Calculations on Sc₂MgC (No. 156) with PBEsol yield a magnetic moment of 0.00 μB per atom.

With r2SCAN, we obtain for PbAu₈In₇Se₁₆ (No. 81) a magnetic moment of 0.00 μB per atom.

With r2SCAN, we obtain for Zr₂VAl₃ (No. 194) a magnetic moment of 0.34 μB per atom.

Calculations on Sr2Ca5Zn2As2Se6 (P3m1) with r²SCAN+rVV10 yield a magnetic moment of 0.00 μB per atom.

With r2SCAN, we obtain for Zr6ON5 (C2/m) a magnetic moment of 0.00 μB per atom.

With r2SCAN, we obtain for Sc₃WRe₅ (No. 193) a magnetic moment of 0.00 μB per atom.

Calculations on LiSc₁₂(NH)(NH₂)₅F₃₀ (No. 1) with r2SCAN yield a magnetic moment of 0.00 μB per atom.

With r²SCAN+D4, we obtain for VSbO₄ (vanadium antimonate) (No. 2) a magnetic moment of 0.00 μB per atom.

With r2SCAN, we obtain for Ti₄Pd₂₀AgAu₁₁In₄ (No. 2) a magnetic moment of 0.00 μB per atom.

Calculations on SrBi₂O₆ (No. 162) with HSE06 yield a magnetic moment of 0.00 μB per atom.

With HSEsol, we obtain for K₃AlH₆ (tripotassium hexahydridoaluminate) (No. 14) a magnetic moment of 0.00 μB per atom.

With HSE06, we obtain for CuCdGeO₄ (No. 62) a magnetic moment of 0.00 μB per atom.

Calculations on WRe₂Ga₃Si₃ (No. 59) with r2SCAN yield a magnetic moment of 0.00 μB per atom.

Calculations on HfHg (No. 129) with r2SCAN yield a magnetic moment of 0.00 μB per atom.

Calculations on Co₂MnGe (No. 225) with r2SCAN yield a magnetic moment of 1.25 μB per atom. Experiment gives it a saturation moment per atom of 1.278 μB (saturation magnetisation).

With r2SCAN, we obtain for Zr₃MnPd₁₂ (No. 123) (remark: the magnetic order is undecided) a magnetic moment of 0.00 μB per atom.

With r²SCAN+rVV10, we obtain for AlAsS (Pbam) a magnetic moment of 0.00 μB per atom.

With r2SCAN, we obtain for Cd₅OS₄ (No. 119) a magnetic moment of 0.00 μB per atom.

Calculations on Zr₅CTe₃ (No. 62) with PBEsol yield a magnetic moment of 0.00 μB per atom.

With r²SCAN+U, we obtain for FeGa(AsO₄)₂ (No. 154) (remark: the magnetic order is undecided) a magnetic moment of 0.14 μB per atom.

With r2SCAN, we obtain for TiCu₄Po₄ (No. 215) a magnetic moment of 0.00 μB per atom.

Calculations on Sr₅Bi₂Sb₂ (No. 64) with r²SCAN+rVV10 yield a magnetic moment of 0.00 μB per atom.

Calculations on Sr₁₀Ni₅O₁₉ (No. 71) with r2SCAN (remark: the magnetic order is undecided) yield a magnetic moment of 0.08 μB per atom.

Calculations on NiTi₄Te₈ (No. 156) with r2SCAN yield a magnetic moment of 0.00 μB per atom.

Calculations on GdCd₁₁AsO₈S₃ (No. 1) with r2SCAN (remark: the magnetic order is undecided) yield a magnetic moment of 0.29 μB per atom.

Calculations on Fe₂CoPd₃ (No. 123) with r2SCAN yield a magnetic moment of 1.49 μB per atom.

Calculations on Ti4PdZn (P4/mmm) with r²SCAN+rVV10 yield a magnetic moment of 0.00 μB per atom.

With r2SCAN, we obtain for Pr₂CuTaO₆ (No. 14) (remark: 4f moments left out) a magnetic moment of 0.00 μB per atom.

Calculations on Li₃Ti₃Nb₅Co₈Si₈ (No. 38) with r2SCAN yield a magnetic moment of 0.00 μB per atom.

Calculations on NaCa3Mn8O16 (Pm) with r²SCAN+U yield a magnetic moment of 0.00 μB per atom.

With r2SCAN, we obtain for Ti₅WPt₇Ge₅Sb₂ (No. 1) a magnetic moment of 0.00 μB per atom.

With HSE06+D3, we obtain for Sb₂Se₃ (antimony triselenide) (No. 12) a magnetic moment of 0.00 μB per atom.